- BaMgSi in P4/nmm, (100) surface, 6.9 Å film: WC calculated band-gap energy 0.00 eV
- hexagonal La2O3 (10-11) surface, 11.8-Å-thick slab: HSE06@PBE calculated band-gap energy 2.16 eV [observed: bulk La2O3 (hexagonal, P-3m1): band gap = 5.8 eV]
- NiPtSi2 in P4mm: r2SCAN+rVV10 calculated band-gap energy 0.00 eV
- Ga8Te3SeS4, 2D form: MS2 calculated band-gap energy 1.53 eV
- Ti3ScN4 in Pm-3m: DFT (PBEsol) calculated band-gap energy 0.00 eV
- B1 ZnO (001) surface, 10.8-Å-thick slab: WC calculated band-gap energy 0.66 eV [observed: bulk ZnO (P63mc): band gap = 3.3 eV (298 K)]
- Cu2S, thin film exposing the (001) face, ≈8 Å thick, Cu → Au substitution at the outermost Cu sites: hybrid DFT (HSE06) calculated band-gap energy 1.91 eV
- AlCo, thin film exposing the (100) face, about 8 Å thick, orientation given in the ordered crystal's axes, with germanium in place of the outermost aluminum: DFT (LDA) calculated band-gap energy 0.00 eV
- Bi, thin film exposing the (11-20) face, ≈9 Å thick, Bi → Ge substitution at the outermost Bi sites: DFT (PBE) calculated band-gap energy 0.00 eV
- HfCaSi2 (010) surface in Amm2, 4.0-Å-thick slab: DFT (PBEsol) calculated band-gap energy 0.00 eV
- cubic PbCsBr3: DFT (PBEsol) calculated band-gap energy 1.38 eV
- AgNi, thin film exposing the (110) face, thickness t ≈ 8 Å: DFT (PBEsol) calculated band-gap energy 0.00 eV
- ordered Zr0.5Ti0.5O2 (100) surface in Pmn2_1, 7.8-Å-thick slab: DFT (PBEsol) calculated band-gap energy 3.86 eV [observed: bulk Zr0.5Ti0.5O2 (alloy, Pbcn): band gap = 3.65 eV (diffuse reflectance at room temperature)]
- bct Sn (100) surface in I4/mmm, 6.0-Å-thick slab: LDA (VWN) calculated band-gap energy 0.00 eV [observed: bulk Sn (α, Fd-3m): band gap = 0.0 eV (300 K)]
- FeB-type PtY: WC+SOC calculated band-gap energy 0.00 eV
- rhombohedral GaLaO3 in R-3c: PBE0 calculated band-gap energy 5.80 eV [observed: GaLaO3 (Pnma): band gap = 4.4 eV]